Simulation summary

formula & space group & case & method & remark & net magnetic moment [μB per atom] & experimental value \\
\hline
V3S3SeTe2 & Cm & lattice fixed to that of Mo3S3SeTe2 & r2SCAN+D3(BJ) & - & 0.33 & - \\
L10 CoPt & P4/mmm & -2% uniaxial strain along [001] & PBEsol & - & 1.12 & unstrained CoPt (P4/mmm): net moment = 1.2 μB/atom \\
Cs4IrO4 & C2/m & - & HSE06 & - & 0.33 & - \\
Sr2FeO2Cl2 & I4/mmm & - & r2SCAN & - & 0.54 & - \\
WV3S8 & P-6m2 & - & rVV10 & - & 0.22 & - \\
FeN4 & P-1 & ε_biax = -1% in the (001) plane & PBEsol & - & 0.02 & - \\
Cu3Au-type MnPt3 & - & - & LDA+SOC & - & 1.02 & net moment = 1.01 μB/atom (give or take 0.08, on a bulk sample) \\
CoRu3Ni4 & P4/mmm & lattice fixed to that of CoPt3Ni4 & PBEsol & - & 0.32 & - \\
MnIn2 & P4/mmm & - & LDA & - & 0.85 & - \\
TaZrCrRu & P4mm & - & r2SCAN+SOC & - & 0.20 & - \\
MnSc2O & R3m & - & PBEsol & - & 0.62 & - \\
HfTiMoCo & P4mm & - & r2SCAN+rVV10 & - & 0.13 & - \\
YFeB2O6 & R-3 & - & LDA & not the ground state & 0.50 & - \\
Zr3Co6AlIn2 & Immm & - & HSE06 & - & 0.77 & - \\
MnAu2 & I4/mmm & - & BLYP & - & 1.36 & saturation moment per atom = 1.13 μB (tetragonal, in a saturating field, field-induced ferromagnetic state, fields up to 300 kOe, pulsed-field magnetization) \\
Fe2NiGa inverse Heusler alloy & - & - & PBEsol+SOC & - & 1.20 & saturation moment per atom = 1.222 μB (inverse Heusler, Hg2CuTi type, SQUID magnetometry) \\
CaMn2As2 & P2_1/m & - & PBEsol & doubtful & 0.15 & - \\
RuNO2F6 & Cmmm & at 6 GPa & PBEsol+SOC & - & 0.30 & - \\
CsNdS2 & P6_3/mmc & under 3 GPa & PBEsol & - & 0.75 & - \\
VTiTaO6 & P4_2nm & - & MS0 & - & 0.22 & - \\
BeMn4Se2Te3 & Cm & on the lattice of BeCd4Se2Te3 & HSE06 & - & 2.00 & - \\
WNbFe & Imma & - & PBEsol+SOC & - & 0.40 & - \\
Na2MnSnSe4 & I-4 & - & PBEsol & - & 0.00 & - \\
ErCoZn & Imma & - & PBEsol & - & 0.96 & - \\